DFT results

Task: estimate the r2SCAN+rVV10 result for HfClF3 (space group Fmmm).
Answer: volume 18.0 Å³/atom

Task: estimate the r²SCAN result for LuMg2RuO6 (space group R3).
Answer: volume 11.1 Å³/atom

Task: estimate the rev-vdW-DF2 result for BeSbO<sub>2</sub>F (space group P2<sub>1</sub>, monoclinic).
Answer: volume 12.9 Å³/atom

Task: estimate the r2SCAN+D4 result for NH<sub>4</sub>PCl<sub>4</sub> (space group C2/m, monoclinic).
Answer: volume 18.5 Å³/atom

Task: estimate the GGA-PBE result for the magnesium manganese germanide MgMn<sub>6</sub>Ge<sub>6</sub> (space group P6/mmm, hexagonal).
Answer: volume 14.3 Å³/atom

Task: estimate the r²SCAN result for guyanaite (CrO(OH)) (space group Pmn2<sub>1</sub>, orthorhombic).
Answer: volume 7.8 Å³/atom
In experiments on it, the volume is 7.82 Å³/atom (diffraction).

Q: What does r2SCAN+rVV10 give for SrCaAsCl (space group R-3m, rhombohedral)?
A: The volume is 28.4 Å³/atom.

Q: What does vdW-DF-cx give for the silver niobium selenide AgNb<sub>2</sub>Se<sub>4</sub> (space group P3m1, trigonal)?
A: The volume is 20.8 Å³/atom.